{"compound": "HfZr", "space_group": "P-6m2", "system": "Ta atom occupying a Hf lattice site, 12.5% Ta", "method": "DFT-PBEsol", "mean density of states in a window of roughly ±0.4 eV centred on E_F [states/eV per atom]": 1.094}
{"compound": "Fe", "system": "(110)-oriented film, about 10 Å thick", "method": "WC", "mean density of states in a window of roughly ±0.2 eV centred on E_F [states/eV per atom]": 1.167, "spin polarization ratio near the Fermi energy [%]": 15.25, "max. atomic spin moment m_s [μB]": 2.521}
{"compound": "LuS", "space_group": "P63/mmc", "system": "(10-10) surface, 12.5 Å film", "method": "DFT-PBEsol", "E_vac − E_F [eV]": 3.71}
{"compound": "wurtzite ZnS", "system": "(10-10) surface plane, 16.4 Å film", "experimental value": "ZnS (cubic, F-43m): electron affinity = 3.9 eV (298 K)", "method": "PBE+D3", "EA [eV]": 3.63}
{"compound": "HfAgGa2", "space_group": "P4/mmm", "method": "DFT-PBEsol", "mean density of states in a window of roughly ±0.4 eV centred on E_F [states/eV per atom]": 0.345}
{"compound": "NbSiAs", "space_group": "P4/nmm", "system": "(100) surface, 5.3 Å film", "method": "PBE+SOC", "mean density of states in a window of roughly ±0.2 eV centred on E_F [states/eV per atom]": 0.869}
{"compound": "CoSi2", "space_group": "R-3m", "system": "Al atom occupying a Co lattice site, under -2.25% of biaxial strain in the (111) plane, 1 in 8", "method": "SevenNet-l3i5 (machine-learned potential)", "energy of substitution [eV]": 2.63}
{"compound": "W2C", "space_group": "P-31m", "system": "P substituting for C (site 2 of 2), 1 in 9", "method": "DFT-PBE", "energy of substitution [eV]": 2.18}
{"compound": "SnSi7C8", "space_group": "R3m", "system": "N substituting for C (site 7 of 8), 12.5% N", "method": "DFT-PBEsol", "remark": "doubtful", "total magnetic moment per cell [μB]": 0.341, "max. atomic spin moment m_s [μB]": 0.074}
{"compound": "TiMo", "space_group": "Cmmm", "system": "(010) surface plane, 9.2 Å film", "method": "DFT (LDA)", "average nearest-neighbor distance [angstrom]": 2.614, "separation of the film's two opposite outermost atomic planes [angstrom]": 6.866, "shortest interatomic distance [angstrom]": 2.613}
{"compound": "ZrTa2C3", "space_group": "P-3m1", "system": "N substituting for C (site 2 of 4), 1 in 18", "method": "DFT-PBEsol", "mean density of states in a window of roughly ±0.4 eV centred on E_F [states/eV per atom]": 0.281}
{"compound": "WGeSi", "space_group": "I4mm", "system": "Al atom occupying a Ge lattice site, 1 in 9", "method": "DFT-PBE", "energy of substitution [eV]": -0.67}
{"compound": "ZrCo6Si4Ge2", "space_group": "P3m1", "method": "PET-OMat-S (machine-learned potential)", "bulk modulus B [GPa]": 188}
{"compound": "LiAsSe2", "space_group": "C2/m", "system": "(110) surface, 5.4 Å film", "experimental value": "bulk LiAsSe2 (Cc): band gap = 1.11 eV (powder)", "method": "DFT (r2SCAN)", "calculated band gap [eV]": 0.49}
{"compound": "LaAgCoGe2", "space_group": "I-4m2", "method": "DFT-PBEsol", "net spin moment [μB per atom]": 0.26}
{"compound": "BiSbTe3", "space_group": "R3m", "system": "free-standing 2D crystal, 3 layers", "method": "PBE+D3(BJ)", "cleaving energy [J m⁻²]": 0.47}